Simulation summary

Calculations on a neutral Mo<sub>Hf</sub> center in monoclinic HfTiMo<sub>2</sub>N<sub>2</sub> [Pm] (24-site supercell, all Δμ = 0 relative to the elemental phases) with MS-B86bl (remark: doubtful: it includes the strain energy of another functional's geometry) yield an E<sub>form</sub> of 1.8 eV.
Calculations on MgFe2 [P63/mmc] with WC (remark: doubtful: it includes the strain energy of another functional's geometry) yield a formation energy from the elements of 0.1 eV atom⁻¹.
Calculations on tetragonal TiRuRhZn [P4mm] with PET-MAD-S 1.6 (machine-learned potential) yield a formation energy from the elements of -0.6 eV atom⁻¹.
With PBEsol, we obtain for a Ca<sub>Pb</sub> center (3-fold site) in tetragonal lead(II,IV) oxide (Pb<sub>3</sub>O<sub>4</sub>) [P4<sub>2</sub>/mbc] (on 1 of 12 sublattice sites) an energy of substitution of -3.3 eV.
Calculations on a Se<sub>Br</sub> center in hexagonal RbBrCl<sub>2</sub> [P6<sub>3</sub>/mmc] (on 1 of 8 sublattice sites) with PBEsol yield a total magnetic moment per cell of 1 μ_B and a largest local magnetic moment (spin contribution) of 0.477 μ_B.
With r²SCAN, we obtain for the tetragonal TaNb<sub>2</sub>Si<sub>2</sub> (100) surface [P4/mbm] (film thickness 13.4 Å) a surface energy per unit area of 2.6 J m⁻².
Calculations on orthorhombic TiIr<sub>2</sub> [Pnma] with MACE-MPA-0 (machine-learned potential) yield a formation energy from the elements of -0.7 eV atom⁻¹.
With MACE-MPA-0 (machine-learned potential), we obtain for trigonal Cu<sub>2</sub>SnBi [P-3m1] a mean atomic volume of 21 Å³ per atom.
With PBEsol+D3(BJ), we obtain for a Bi<sub>Ge</sub> center in trigonal copper germanium selenide (Cu<sub>2</sub>GeSe<sub>3</sub>) [P31m] (on 1 of 6 sublattice sites) (remark: doubtful: it includes the strain energy of another functional's geometry) an energy of substitution of 0.1 eV.
Calculations on a neutral v<sub>In</sub> center in tetragonal MgTiPdIn [P4mm] (supercell of 32 atoms) with r²SCAN yield an average nearest-neighbor outward relaxation at the defect site of -0.054 Å and a maximum host-atom displacement Δr<sub>max</sub> of 0.108 Å.
Calculations on a neutral Zr<sub>Zn</sub> center (8-fold site) in trigonal Y<sub>2</sub>ZrZn<sub>3</sub> [P-3m1] (36-site supercell, all Δμ = 0 relative to the elemental phases) with PBEsol yield an E<sub>form</sub> of 1.5 eV.
Calculations on a neutral Va<sub>S</sub> center (site 4 of 4) in orthorhombic W<sub>2</sub>VSnS<sub>8</sub> [Imm2] (supercell of 24 atoms) with r²SCAN yield a total magnetic moment per cell of 2.004 μ_B and a largest local magnetic moment (spin contribution) of 1.230 μ_B.
With r²SCAN, we obtain for a neutral B<sub>i</sub> center in tetragonal Sr<sub>2</sub>Zn<sub>4</sub>AlGe<sub>3</sub> [P-4m2] (supercell of 30 atoms) a maximum host-atom displacement Δr<sub>max</sub> of 0.804 Å.
With r2SCAN+D3(BJ), we obtain for TaPt [P4/nmm] a formation energy from the elements of -0.7 eV atom⁻¹.
Calculations on a neutral S vacancy (3-fold site) in Cs2CaCd2S4 [C2/m] (36-atom cell, from the pure elements) with BEEF-vdW (remark: doubtful: it includes the strain energy of another functional's geometry) yield an E<sub>form</sub> of 2.3 eV.
Calculations on a neutral Hf<sub>i</sub> center in hexagonal Hf<sub>3</sub>B<sub>2</sub>Bi [P6<sub>3</sub>/mmc] (supercell of 36 atoms) with r²SCAN yield a maximum host-atom displacement Δr<sub>max</sub> of 0.943 Å.
With HSE06, we obtain for Mg2PdAl [P63/mmc] a computed energy gap of 0.0 eV.
With PBEsol, we obtain for tetragonal MgBePb<sub>2</sub>As<sub>4</sub> [I-4] a computed energy gap of 0.0 eV.
With SCAN+rVV10, we obtain for a Ba<sub>Rb</sub> center in trigonal RbGaPH [P3m1] (on 1 of 9 sublattice sites) (remark: doubtful: it includes the strain energy of another functional's geometry) an energy of substitution of 0.1 eV.
Calculations on a Fe<sub>Pd</sub> center in tetragonal Pd<sub>2</sub>CuAl [I4/mmm] (6.25% Fe-doped) with HSE06 yield a density of states N(E) averaged over approximately E<sub>F</sub> ± 0.4 eV of 0.233 states/eV per atom, a spin polarization near E<sub>F</sub> of -9.98 %, a total magnetic moment per cell of 2.413 μ_B and a largest local magnetic moment (spin contribution) of 2.925 μ_B.
Calculations on a neutral Mo<sub>Pd</sub> center (5-fold site) in orthorhombic MoPd<sub>2</sub>Ge<sub>3</sub> [Pmc2<sub>1</sub>] (supercell of 24 atoms) with HSE06 yield a density of states N(E) averaged over approximately E<sub>F</sub> ± 0.4 eV of 0.307 states/eV per atom.
Calculations on a (001) film of Mn4Al3 (about 10 Å thick ({100} on the underlying cubic axes), with In for the outermost Al) with PBEsol yield a mean nearest-neighbour (NN) spacing of 2.495 Å, an out-of-plane distance between the outermost atoms of 9.518 Å and a nearest-neighbour distance from a substitution site to the rest of the slab of 2.818 Å.
Calculations on an As<sub>P</sub> center (next to 4 In) in monoclinic In<sub>2</sub>AlN<sub>2</sub>P [Pm] (on 1 of 4 sublattice sites) with r2SCAN+SOC yield a density of states N(E) averaged over approximately E<sub>F</sub> ± 0.4 eV of 0.056 states/eV per atom.
With HSE06, we obtain for orthorhombic cobalt phosphoselenide (CoPSe) [Pca2<sub>1</sub>] a computed max. energy gap near E<sub>F</sub> of 1.694 eV and a computed energy gap between occupied and unoccupied states of 1.694 eV.
With r²SCAN, we obtain for orthorhombic La<sub>2</sub>CuSn<sub>6</sub> [Amm2] (remark: doubtful) a density of states N(E) averaged over approximately E<sub>F</sub> ± 0.2 eV of 0.212 states/eV per atom.
Calculations on tetragonal CaZnCl<sub>4</sub> [I4<sub>1</sub>/a] with HSE06 yield a computed energy gap of 5.9 eV.
Calculations on P substituting for Si in Ge5Si [P31m] (1 in 6) with r²SCAN yield a unit cell dimension a of 6.888 Å, a lattice parameter c of 6.519 Å, an average nearest-neighbor distance at the 4-coordinate dopant site of 2.400 Å and a ΔV<sub>atom</sub>/V<sub>atom</sub> of 0.170 %.
With BLYP, we obtain for the tetragonal Na<sub>3</sub>BrI<sub>2</sub> (110) surface [I4/mmm] (film thickness 6.3 Å) an ionization energy of 6.0 eV.
With MS-B86bl, we obtain for tetragonal Fe<sub>2</sub>CoAl<sub>4</sub> [I4/mmm] (remark: doubtful: the average over energy may be far from the value at the Fermi level itself, and can even change the other way) a density of states N(E) averaged over approximately E<sub>F</sub> ± 0.4 eV of 0.678 states/eV per atom.
Calculations on tetragonal lithium thioantimonate (Li<sub>3</sub>SbS<sub>4</sub>) [I-42m] with evGW0@r2SCAN yield a computed max. energy gap near E<sub>F</sub> of 4.389 eV and a computed energy gap between occupied and unoccupied states of 4.389 eV.
As measured, PdS2 (Pbca) has a band gap of 0.7 eV. With LDA, we obtain for orthorhombic palladium disulfide [Pbca] a computed energy gap of 0.0 eV.
Calculations on tetragonal TiSiC<sub>2</sub> [P-4m2] with HSE06 yield a formation energy from the elements of -0.1 eV atom⁻¹.